Simulation summary

When SrO2 (I4/mmm) is measured, the formation enthalpy is -2.189 eV/atom (298 K, Kubaschewski thermochemical tables). When strontium peroxide (SrO2) (space group #62) is calculated with r2SCAN+rVV10, the energy of formation is -2.14 eV/atom.
When V4CdMg3F16 (space group #35) is calculated with r2SCAN+U, the energy of formation is -3.24 eV/atom.
Measurements on PbTiO3 (distorted CaTiO3 type, P4mm) find a formation enthalpy of -286.5 kcal/mol, or -2.485 eV/atom (298 K). We ran DFT-HSE06 on PbTiO3 (space group Fd-3m) and found that its energy of formation is -2.16 eV/atom.
We ran DFT-r2SCAN on Na3CrO4 (space group Pmn21) and found that its energy of formation is -2.01 eV/atom.
When AuPtPd (space group #129) is calculated with DFT-r2SCAN, the energy of formation is -0.04 eV/atom.
When strontium zinc tungstate (Sr2ZnWO6) (space group #14) is calculated with PBE0, the energy of formation is -2.52 eV/atom.
We ran DFT-r2SCAN on TiMnSr2O6 (space group #194) and found that its energy of formation is -3.05 eV/atom.
When Al3ZnGeN5 (space group #8) is calculated with DFT-r2SCAN, the energy of formation is -1.09 eV/atom.
We ran DFT-r2SCAN on Sr11O10S (space group R-3m) and found that its energy of formation is -2.89 eV/atom.
When V3S (space group P42/nbc) is calculated with DFT-r2SCAN, the energy of formation is -0.63 eV/atom.
We ran r2SCAN+rVV10 on Ni11Ge2Se4 (space group #99) and found that its energy of formation is -0.29 eV/atom.
When Ba8Si2Te7 (space group #13) is calculated with r2SCAN+rVV10, the energy of formation is -1.77 eV/atom.
When CuPaC (space group #131) (spin-unpolarized) is calculated with DFT-r2SCAN, the energy of formation is -0.07 eV/atom.
We ran r2SCAN+U on Y7AlW8O32 (space group Fmmm) and found that its energy of formation is -2.86 eV/atom.
When CuGa2O4H (space group #11) is calculated with r2SCAN+D4, the energy of formation is -1.64 eV/atom.
We ran DFT-r2SCAN on SnPt2K (space group #59) and found that its energy of formation is -0.36 eV/atom.